Within HSE, PdP8 in C2/m is found to have a theoretical direct band gap of 1.10 eV.

alpha-barium aluminum pentafluoride was studied in HSE, where its theoretical direct band gap equals 10.01 eV.

ordered LuSBr₀.₅Cl₀.₅ in Pmm2, No. 25 was studied in HSE, where its theoretical direct band gap equals 3.86 eV.

zinc metavanadate (ZnV₂O₆) in P1̄, No. 2 was studied in HSE, where its theoretical direct band gap equals 3.86 eV. Measurements on ZnV2O6 (C2/m) find a smallest direct gap of 2.6 eV (powder, diffuse reflectance).

Within HSE, 4H-PbI2 in P63mc is found to have a theoretical direct band gap of 2.94 eV. Experiment gives PbI2 (P63mc) a band gap of 2.39 eV (film, differential reflectance).

Within r²SCAN, arsenopyrite-type RuSbTe in P2₁/c, No. 14 is found to have a theoretical direct band gap of 0.87 eV. When it is measured, the band gap is 0.5 eV (thermal gap, from data above 500 K, resistivity vs temperature).

Ta₂Mg₃Cu₄O₁₀ in C2/m, No. 12 was studied in HSE, where its theoretical direct band gap equals 3.14 eV.

NaSbSe2 in Pc was studied in r2SCAN+rVV10, where its theoretical direct band gap equals 0.65 eV. In the lab, NaSbSe2 (Fm-3m) shows a band gap of 1.3 eV (298 K, approximate).

Within HSE, niobium dioxide fluoride (NbO₂F) in Imma, No. 74 is found to have a theoretical direct band gap of 2.72 eV. In the lab, NbO2F (alloy, Pm-3m) shows a band gap of 3.29 eV (UV-vis diffuse reflectance).

Within rev-vdW-DF2, beryllium monosulfide (BeS) in P6₃mc, No. 186 is found to have a theoretical direct band gap of 4.65 eV.

ZnCaK₄O₄ in I222, No. 23 was studied in HSE, where its theoretical direct band gap equals 3.77 eV.

Within HSE, Ti₃AlNaO₈ in Cm, No. 8 is found to have a theoretical direct band gap of 4.44 eV.

KOH in P21/c was studied in HSE, where its theoretical direct band gap equals 5.62 eV.

MgCaAsI in P3̄m1, No. 164 was studied in HSE06+D3, where its theoretical direct band gap equals 3.25 eV, its volumetric mass density equals 3.98 g/cm^3 and its energy above the convex hull of competing phases equals 7 meV/atom.

C₂H₁₂B₁₀ in C2/m, No. 12 was studied in HSE, where its theoretical direct band gap equals 7.58 eV.

Rb2Lu2HfO6 in Cm was studied in HSE, where its theoretical direct band gap equals 5.58 eV.